Compound  Symmetry  System  Theory  Remark  Result  experiment
NiPS3  C2/m  -  LDA+U  -  net magnetization 0.00 μB per atom  -
Ge3SSeTe  Cm  -  revTPSS  doubtful: it includes the strain energy of another functional's geometry  ΔEf -0.17 eV atom⁻¹  -
Zr2SnHfO6Te2  Fmm2  -  DFT-PBEsol  -  theoretical band-gap energy 0.00 eV  -
AlAg  P4/nmm  on the lattice of AlCu  DFT-PBEsol  -  mean distance to the closest neighbouring atom 2.547 Å; mean distance between the silver site and the 10 closest atoms 2.619 Å  -
ordered BaZr0.5Ti0.5O3  P4mm  (001) in-plane biaxial strain of -1%  rigid-ion Morse (force field)  doubtful  E_strain 3.003 meV per atom; average in-plane normal stress (+ tensile, − compressive) -3.569 GPa  -
Ga5InN6  Cm  -  DFT-PBEsol  -  reciprocal of the direction-averaged inverse hole effective mass 0.400 mₑ  -
Nb2TaC3  Immm  -  SCAN  doubtful: it includes the strain energy of another functional's geometry  ΔEf -0.64 eV atom⁻¹  -
Ge2BiInS5  P3m1  -  HSE06@PBE  -  theoretical direct gap Eg,dir 1.150 eV  -
SnOS  P4/nmm  -  DFT-PBEsol  -  frequency of the lowest Γ-point optical mode (negative values denote imaginary frequencies) -69.94 cm^-1  -
alpha-PbO2-type SnO2  Pbcn  -  GW (G0W0 from PBE)  -  theoretical direct gap Eg,dir 2.030 eV  SnO2 (Pbcn): band gap 3.74 eV (film, optical transmission)
Cd3SSeTe  P3m1  -  Stillinger-Weber (force field)  -  shear modulus (VRH average) 27.50 GPa; E_VRH 69.73 GPa; elastic constant C11 85.94 GPa; elastic constant C12 31.06 GPa; elastic constant C13 30.04 GPa; elastic constant C33 96.83 GPa  -
Hf3SiCN3  P4mm  -  DFT-r2SCAN  -  D_calc 11.15 g/cc; mean distance to the closest neighbouring atom 2.146 Å; unit-cell edge length a 3.177 Å; unit-cell parameter c 9.108 Å; mean distance between the silicon site and the 6 closest atoms 2.266 Å  -
HfSSe  P3m1  (0001) in-plane biaxial strain of -1%  PBE+D3(BJ)  -  E_strain 2.372 meV per atom; average in-plane normal stress (+ tensile, − compressive) -1.613 GPa  -
ordered FeS0.75Te0.25  P4mm  (001) in-plane biaxial strain of +3%  vdW-DF  doubtful  near-Fermi-level density of states (DOS, window half-width ≈ 0.2 eV) 0.609 states/eV per atom  -
AlH2F  P4/mmm  -  DFT-r2SCAN  -  theoretical direct gap Eg,dir 4.534 eV  -
ordered Hf0.25Zr0.75Si  Pm  -  SevenNet-0 (machine-learned potential)  -  shear modulus (VRH average) 58.83 GPa; E_VRH 154.9 GPa; Poisson's ratio (Hill) 0.316; longitudinal sound velocity vl (polycrystalline) 5.746 km/s; polycrystalline transverse sound velocity 2.978 km/s; Debye temperature from elastic constants 381.1 K  -
InCu2Co  P4mm  -  PET-OMat-S (machine-learned potential)  -  shear modulus (VRH average) 29.13 GPa; E_VRH 80.90 GPa; elastic constant C11 128.1 GPa; elastic constant C12 122.2 GPa; elastic constant C13 112.4 GPa; elastic constant C33 142.3 GPa  -
FeSnGe  Ima2  spin-restricted  DFT (LDA)  doubtful  near-Fermi-level density of states (DOS, window half-width ≈ 0.4 eV) 0.952 states/eV per atom  -
ordered Hf0.5Zr2.5Ti2Si3  Amm2  (001) in-plane biaxial strain of +2%  DFT-PBE  -  unit-cell edge length a 5.428 Å; unit-cell parameter b 13.75 Å; unit-cell parameter c 7.719 Å; D_calc 5.735 g/cc; mean distance to the closest neighbouring atom 2.711 Å; shortest Si–X distance (X in the first shell) 2.701 Å  -
ZrBeSi  P63/mmc  -1.5% biaxial strain in the (10-10) plane  WC  -  theoretical band-gap energy 0.00 eV  -
InB5N6  P3m1  -  DFT (LDA)  -  near-Fermi-level density of states (DOS, window half-width ≈ 0.4 eV) 0.146 states/eV per atom  -
ferroelectric NbLiO3  R3c  (0001) biaxial strain, ε∥ = +1.5%, ε⊥ = 0  DFT-HSE06  -  theoretical band-gap energy 4.85 eV  unstrained NbLiO3 (R3c): optical gap 3.85 eV (single crystal, congruent composition, absorption edge at 322 nm)
rock-salt TaC  -  (110) biaxial strain, ε∥ = +2.25%, ε⊥ = 0  DFT-PBE  -  theoretical band-gap energy 0.00 eV  -
Ba2TiSnO6  P4mm  +3% uniaxial strain along [110], other dimensions held  rigid-ion Morse (force field)  doubtful  E_strain 8.296 meV per atom; σ (uniaxial, tension positive) 6.265 GPa  -
WO3  Pm-3m  -  DFT-PBEsol  without LO-TO splitting  ω_max(Γ) 563 cm^-1  -
Nb5TaN6  P-6m2  -  MACE-MPA-0 (machine-learned potential)  without LO-TO splitting  ω_max(Γ) 621 cm^-1  -
ordered Zr0.5Ti0.5Se2  -  2D slab, biaxially strained in plane by +1.6%  DFT-r2SCAN  -  frequency of the lowest Γ-point optical mode (negative values denote imaginary frequencies) -60.33 cm^-1  -
6H-ZnSe  -  uniaxial strain ∥ [1-100]: +3%, transverse dimensions constant  WC  -  theoretical direct gap Eg,dir 1.056 eV  unstrained ZnSe (F-43m): band gap 2.6 eV (300 K)
HfSnO4  Cmmm  -1.2% uniaxial strain along [100]  optB88-vdW  -  E_strain 1.836 meV per atom; σ (uniaxial, tension positive) -3.914 GPa  -
Si5GeN8  Pm  +0.75% biaxial strain in the (001) plane  DFT-PBE  -  electron effective mass 0.46 mₑ  -
AlIn2AsSb2  P3m1  -  DFT (LDA)  -  theoretical band-gap energy 0.00 eV  -
ordered Mg0.25Cd0.25Hg0.5S  Pmm2  -  DFT-PBEsol  -  ΔEf -0.69 eV atom⁻¹  -